{"formula": "alpha-zirconium nitride chloride", "sg": "Pmmn", "case": "ultrathin sheet, 2 layers", "xc": "LDA", "me* [m_e]": 0.32}
{"formula": "Sr3NBi", "sg": "P6_3/mmc", "xc": "HSE06", "computed largest eigenvalue gap in the neighborhood of the Fermi level [eV]": 0.845, "computed occupied-unoccupied gap [eV]": 0.845, "measured": "Sr3NBi (Pm-3m): band gap 0.89 eV (powder, diffuse reflectance)"}
{"formula": "CsHgInCl6", "sg": "P312", "xc": "PBEsol", "remark": "doubtful", "direction-averaged hole mass mh (harmonic mean) [m_e]": 4.249}
{"formula": "Pd3Cd", "sg": "Pm-3m", "xc": "LAK", "DOS within ~0.4 eV of EF [states/eV per atom]": 0.778}
{"formula": "TaPdZn2", "sg": "P4/mmm", "xc": "PBEsol", "V/N [Å³ per atom]": 14.6}
{"formula": "Ir4Al", "case": "thin film exposing the (100) face, about 9 Å thick ({310} on the underlying cubic axes), with Co for the outermost Ir", "xc": "HSE06", "remark": "doubtful", "WF [eV]": 4.59}
{"formula": "(10-10) β-Na2ThF6 surface", "case": "15.6 Å film", "xc": "HSE06", "electron affinity (EA) [eV]": 0.84}
{"formula": "CaPb4S5", "sg": "I4/m", "case": "Ga substituting for Pb, 1 in 12", "xc": "PET-MAD-S 1.6+D3(BJ) (machine-learned potential)", "substitution energy E_sub [eV]": 1.07}
{"formula": "(010) Au6Ag2Ge surface", "sg": "Cmmm", "case": "14.1 Å film", "xc": "r2SCAN+SOC", "WF [eV]": 4.94}
{"formula": "PbMgSnSe3", "sg": "C2", "xc": "r2SCANh", "strong-absorption edge at α = 10 × 10⁴ cm⁻¹ [eV]": 1.996, "reflectance (589 nm) [%]": 41.54, "refractive index n (λ = 589 nm)": 4.527, "extinction coefficient k at 589 nm": 0.656, "refractive index n (λ = 193 nm)": 1.324, "extinction coefficient k at 193 nm": 1.702}
{"formula": "CdCN2", "sg": "R-3m", "case": "(11-20) surface, 5.3 Å film", "xc": "HSE06", "average distance from each atom to its closest neighbor [Å]": 1.467, "film thickness measured between the outermost atomic centers [Å]": 3.544, "minimum interatomic distance [Å]": 1.218}
{"formula": "V4Mo", "case": "thin film exposing the (0001) face, about 9 Å thick ({111} on the underlying cubic axes), with Nb for the outermost V", "xc": "r2SCAN", "WF [eV]": 3.11}